Computed values

DFT-PBEsol run on wurtzite MgS (P63mc) (remark: without LO-TO splitting) finished: maximum zone-center phonon frequency (no LO-TO splitting) = 339 1/cm; vs experiment: MgS (Fm-3m): highest zone-centre phonon = 240 cm⁻¹ (infrared spectroscopy)
DFT (r2SCAN) run on fluorite-type NiSi2 (remark: without LO-TO splitting) finished: maximum zone-center phonon frequency (no LO-TO splitting) = 334 1/cm
DFT-PBEsol run on beta-Sn (I41/amd), at 3 GPa (remark: without LO-TO splitting) finished: maximum zone-center phonon frequency (no LO-TO splitting) = 147 1/cm; vs experiment: Sn (β-Sn, I41/amd): highest zone-centre phonon = 126.6 cm⁻¹ (Γ5 mode, zero-pressure value of fit to pressure data, Raman spectroscopy)
DFT (r2SCAN) run on antiperovskite Ti3InC (Pm-3m) (remark: without LO-TO splitting) finished: maximum zone-center phonon frequency (no LO-TO splitting) = 642 1/cm
DFT-PBEsol run on B4 ZnO, +1.2% biaxial strain in the (0001) plane (remark: without LO-TO splitting) finished: maximum zone-center phonon frequency (no LO-TO splitting) = 522 1/cm; vs experiment: unstrained ZnO (P63mc): highest zone-centre phonon = 551.7 cm⁻¹ (single crystal, 10 K, inelastic neutron scattering)
PET-OMAD-S (machine-learned potential) run on delafossite CuRhO2 (R-3m) (remark: without LO-TO splitting) finished: maximum zone-center phonon frequency (no LO-TO splitting) = 694 1/cm
DFT (LDA) run on LaAl6 (Pm-3m) (remark: without LO-TO splitting) finished: maximum zone-center phonon frequency (no LO-TO splitting) = 599 1/cm
PET-OMAD-S (machine-learned potential) run on epsilon-TiH2 (I4/mmm), +1.12% shear strain between [001] and [110] (remark: without LO-TO splitting) finished: maximum zone-center phonon frequency (no LO-TO splitting) = 1341 1/cm
DFT-PBEsol run on LaCo2B2 (I4/mmm), +3% uniaxial strain along [001] (remark: without LO-TO splitting) finished: maximum zone-center phonon frequency (no LO-TO splitting) = 612 1/cm
DFT-PBEsol run on LaScInN3 (I4mm) (remark: without LO-TO splitting) finished: maximum zone-center phonon frequency (no LO-TO splitting) = 566 1/cm
PET-MAD-S 1.6 (machine-learned potential) run on CaF2-type CoSi2, +2% uniaxial strain along [110], other dimensions held (remark: without LO-TO splitting) finished: maximum zone-center phonon frequency (no LO-TO splitting) = 303 1/cm
PET-OMAD-S (machine-learned potential) run on CdZnSe2 (R3m) (remark: without LO-TO splitting) finished: maximum zone-center phonon frequency (no LO-TO splitting) = 210 1/cm
PET-MAD-S 1.6 (machine-learned potential) run on NbTiN2 (P4/nmm) (remark: without LO-TO splitting) finished: maximum zone-center phonon frequency (no LO-TO splitting) = 570 1/cm
DFT-PBEsol run on LaLuO3 (P-6m2) (remark: without LO-TO splitting) finished: maximum zone-center phonon frequency (no LO-TO splitting) = 625 1/cm
MACE-MPA-0 (machine-learned potential) run on ZrTiN2 (P-6m2) (remark: without LO-TO splitting) finished: maximum zone-center phonon frequency (no LO-TO splitting) = 594 1/cm
DFT-PBEsol run on L12 AuCu3 (Pm-3m) (remark: without LO-TO splitting) finished: maximum zone-center phonon frequency (no LO-TO splitting) = 224 1/cm